Calculated properties

When rhombohedral AlGaY$_{3}$N$_{5}$ (R3m, No. 160) is calculated with DFT (r2SCAN), the volume is 15.2 Å³ per atom.
When Ni3In2Bi (P-6m2) is calculated with HISS, the volume is 17.4 Å³ per atom.
When CaSnO3 (R-3) (-1% uniaxial strain along [11-20]) is calculated with DFT (PBEsol), the volume is 13.3 Å³ per atom. Experimentally, unstrained CaSnO3 (R-3) has a volume of 13.29 Å³/atom (diffraction).
We ran LAK on BaBeSbH (P3m1) and found that its volume is 22.3 Å³ per atom.
We ran PET-MAD-S 1.6 (machine-learned potential) on tetragonal ZnPd$_{2}$MgSr (I-4m2, No. 119) and found that its volume is 20.7 Å³ per atom.
When trigonal Nb$_{5}$TaS$_{6}$ (P-31m, No. 162) (+3% biaxial strain in the (0001) plane) is calculated with hybrid DFT (HSE06), the volume is 15.8 Å³ per atom.
We ran DFT-LDA on monoclinic GaAlSSe$_{2}$ (Cm, No. 8) and found that its volume is 21.3 Å³ per atom.
When trigonal K$_{2}$GeH$_{6}$ (P-3m1, No. 164) is calculated with rMS-RPBEl, the volume is 15.1 Å³ per atom.
We ran DFT (PBEsol) on anatase TiO2 (I41/amd) and found that its volume is 11.3 Å³ per atom. Measurements on it find a volume of 11.37 Å³/atom (298 K, diffraction).
We ran r2SCAN+SOC on orthorhombic Mo$_{3}$Ta$_{5}$ (Pmm2, No. 25) and found that its volume is 17.0 Å³ per atom.
When AgBiSBr2 (Cmcm) is calculated with DFT-LDA, the volume is 24.2 Å³ per atom.
We ran DFT (r2SCAN) on tetragonal Ir$_{2}$RhTa (P4/mmm, No. 123) and found that its volume is 14.7 Å³ per atom.